DFT results

CuBiSeCl2 (No. 63), +2.4% (001) biaxial strain | PET-MAD-S 1.6+D3(BJ) (machine-learned potential) | V/N 23.2 Å³ per atom
NbN (niobium(III) nitride) (No. 225) | DFT (r2SCAN) | V/N 11.0 Å³ per atom [lab value: volume 10.57 Å³/atom (diffraction)]
V2S5 (I4/mmm) | DFT (PBEsol) | V/N 28.3 Å³ per atom
Fe2CoNiB2 (No. 28), +1.5% (001) biaxial strain | DFT (PBEsol) | V/N 8.7 Å³ per atom
ordered Si0.5Ge0.5 (No. 44) | PET-OMAD-S (machine-learned potential) | V/N 21.2 Å³ per atom
TlNaF2 (No. 166) | DFT (PBEsol) | V/N 16.2 Å³ per atom
CO2 (carbon dioxide) (No. 136), at 9 GPa | DFT (LDA) | V/N 7.2 Å³ per atom [lab value: CO2 (Pa-3) at ambient pressure: volume 14.82 Å³/atom (150 K, diffraction)]
TiN (titanium(III) nitride) | PW91 | V/N 9.6 Å³ per atom [lab value: volume 9.51 Å³/atom (diffraction)]
LaScO3 (lanthanum scandium oxide) (No. 156) | SevenNet-0 (machine-learned potential) | V/N 14.3 Å³ per atom [lab value: LaScO3 (Pnma): volume 13.31 Å³/atom (diffraction)]
BAs (boron monoarsenide) (No. 194), +3% (0001) biaxial strain | DFT (LDA) | V/N 18.5 Å³ per atom [lab value: unstrained BAs (F-43m): volume 13.63 Å³/atom (diffraction)]
Bi2InSbSe6 (No. 160) | DFT (LDA) | V/N 26.6 Å³ per atom
ordered In0.25Al0.75Sb0.25As0.75 (No. 8) | MACE-MPA-0 (machine-learned potential) | V/N 26.2 Å³ per atom
CaF2 (Fm-3m) | PET-OMAD-S (machine-learned potential) | V/N 13.3 Å³ per atom [lab value: volume 13.59 Å³/atom (diffraction)]
TlAlSSe (No. 160), +1.5% (0001) biaxial strain | DFT (r2SCAN) | V/N 22.8 Å³ per atom
TiF (titanium(I) fluoride) (No. 194), at 10 GPa | DFT (LDA) | V/N 9.9 Å³ per atom
HfGeSi4N8 (No. 6) | DFT (PBEsol) | V/N 11.7 Å³ per atom